compound  space group  case  method  remark  result  experiment
TaWO<sub>7</sub>Cl  P-1, #2  -  r²SCAN+rVV10  -  static dielectric constant 30  -
Ho2CF2  P-3m1  -  r²SCAN  -  volume 14 Å³ per atom  -
SrCs<sub>2</sub>Br<sub>4</sub>  I-42d, #122  -  r²SCAN+rVV10  -  formation energy -2.2 eV per atom  -
AlB<sub>2</sub>P<sub>3</sub>O<sub>12</sub>  C2, #5  -  r²SCAN  -  volume 12 Å³ per atom  -
V<sub>2</sub>Be<sub>2</sub>MgO<sub>8</sub>  P-3, #147  temperature: 600  r²SCAN  -  lattice thermal conductivity in its best direction at 600 K by the Boltzmann equation in r2SCAN 6.75 W/(m K); mean lattice thermal conductivity with one isotope of each element at 600 K by the Boltzmann equation in r2SCAN 6.23 W/(m K); share of the heat-carrying phonons' scattering that is by four-phonon collisions at 600 K by the Boltzmann equation in r2SCAN 10 %; free path beyond which half of the heat is carried at 600 K by the Boltzmann equation in r2SCAN 19.1 nm  -
Sn<sub>2</sub>SbTe  P4/mmm, #123  wavelength: 633, thickness: 10  PBEsol, for the best-conducting or the mean polarisation  -  energy of the lowest plasmon for the best-conducting or the mean polarisation 14.60 eV  -
Hg3PoF6  P1  -  rev-vdW-DF2  -  volume 20 Å³ per atom  -
CuSrSb  P-6m2, #187  -  r²SCAN  -  phonon-limited resistivity at 300 K along the best direction in r2SCAN 53.68 μΩ cm; ratio of the highest to the lowest resistivity by direction in r2SCAN 1.73; phonon-limited resistivity at 77 K by Ziman's formula in r2SCAN 12.48 μΩ cm; rise of the phonon-limited resistivity with temperature at 300 K in r2SCAN 0.35 % per K; Drude lifetime of the electrons at 300 K in r2SCAN 23.5 fs; plasma energy in r2SCAN 1.83 eV  -
Bi<sub>2</sub>Mg<sub>2</sub>Ca  P6<sub>3</sub>/mmc, #194  -  r²SCAN+rVV10  -  static dielectric constant 18  -
PtGe<sub>2</sub>O<sub>6</sub>  P4<sub>2</sub>/mnm, #136  -  r²SCAN, from the elastic constants  -  longitudinal sound speed of a polycrystal 7.18 km/s; shear sound speed of a polycrystal 3.88 km/s; Debye temperature from the elastic constants 586 K  -
RbNa<sub>2</sub>O<sub>2</sub>H  I4mm, #107  -  r²SCAN  -  formation energy -1.3 eV per atom  -
ZrLi<sub>2</sub>Rb<sub>2</sub>Te<sub>4</sub>  C2/m, #12  -  r²SCAN  -  volume 32 Å³ per atom  -
calcite LuBO<sub>3</sub>  R-3c, #167  -  r²SCAN  -  density 6.89 g/cm³; energy above competing phases 13 meV/atom; cohesive energy 7.13 eV/atom  LuBO3 (phase not stated): density = 6.9 g/cm³
Th<sub>2</sub>AuON  I-4m2, #119  -  r²SCAN, from the Fermi surface  -  mean plasma frequency 3.77 eV  -
rock-salt YAs  Fm-3m  -  PBEsol, at 300 K with vibrations  -  volume at 300 K with vibrations by PBEsol 23.97 Å³ per atom  volume = 24.21 Å³/atom (diffraction)
CaNa<sub>5</sub>O<sub>2</sub>  R-3m, #166  -  r²SCAN  -  phonon-limited resistivity at 300 K 8 μΩ cm  -
OsScLu<sub>2</sub>C<sub>4</sub>  Immm, #71  -  BEEF-vdW  -  volume 13 Å³ per atom  -
V<sub>5</sub>P<sub>3</sub>  P6<sub>3</sub>/mcm, #193  -  GGA-PBEsol  -  mean linear thermal expansion at 300 K in the full quasi-harmonic approximation by PBEsol 8.3 10⁻⁶/K; share of the other modes' expansion at 300 K that stiffening modes cancel, by PBEsol 0.0 %  -
InLi<sub>3</sub>Te<sub>2</sub>I<sub>2</sub>  R-3m, #166  -  derived from perturbation theory for the dielectric response (r²SCAN)  -  largest principal refractive index 2.72; mean Born charge of In 3.47 e  -
V<sub>5</sub>Na<sub>3</sub>O<sub>14</sub>  P31m, #157  -  r²SCAN  -  density 2.96 g/cm³; energy above competing phases 51 meV/atom; cohesive energy 5.47 eV/atom  -
ReAuO<sub>4</sub>  C2/c, #15  -  r²SCAN  -  electron effective mass 1.72 electron masses  -
GaCuNa<sub>2</sub>P<sub>2</sub>  Pmmn, #59  -  r²SCAN+rVV10 with independent particles and HSE06's gap, where absorption reaches 1 per μm  by direct transitions alone, 0.11 eV above the indirect gap  photon energy at which absorption reaches 1 per μm 0.94 eV  -
Au<sub>2</sub>ZnO<sub>4</sub>  I4<sub>1</sub>/a, #88  -  HSE  -  theoretical band gap 2.8 eV  -
Al<sub>4</sub>GaGeSb<sub>4</sub>  I-4, #82  -  PBEsol, quasi-harmonic to first order  -  mean linear thermal expansion at 300 K by PBEsol 4.1 10⁻⁶/K; mean linear thermal expansion from 300 to 1000 K by PBEsol 4.8 10⁻⁶/K; mean Grüneisen parameter at 300 K by PBEsol 0.47; thermal pressure coefficient at 300 K by PBEsol 0.65 MPa/K  -
GaTeI  P3m1, #156  -  r²SCAN+D4  -  density-of-states mass of the electrons 0.17 mₑ; electrons' least distance to the next band, among the states near their edge 2.84 eV; electron mass in the lightest direction 0.13 mₑ; electron mass in the heaviest direction 0.33 mₑ; electrons' distance to the next band at their edge 2.96 eV; density-of-states mass of the holes 2.79 mₑ  -
YbF<sub>2</sub>  P-62m, #189  -  GGA-PBEsol  -  energy to lift an f electron into the empty bands, in the Hubbard-I limit 3.2 eV  -
ZrCu<sub>2</sub>Br<sub>3</sub>Cl<sub>3</sub>  R3, #146  -  HSE  -  theoretical least direct gap 2.94 eV  -
ThTe<sub>5</sub>  P4/mcc, #124  -  r²SCAN+rVV10  -  volume 36 Å³ per atom  -
Bi<sub>2</sub>AgK<sub>5</sub>  R-3m, #166  -  r²SCAN+rVV10  -  density 3.93 g/cm³; energy above competing phases 1 meV/atom; cohesive energy 2.06 eV/atom  -
BiAsO<sub>3</sub>  Cc, #9  -  r²SCAN+rVV10  -  magnetic moment 0.0 μB per atom  -
PdBa<sub>2</sub>Li<sub>7</sub>  R3m, #160  spin-restricted  r²SCAN  -  formation energy -0.1 eV per atom  -
KP<sub>8</sub>  P1, #1  -  r²SCAN  -  density 1.91 g/cm³; energy above competing phases 18 meV/atom; cohesive energy 3.31 eV/atom  -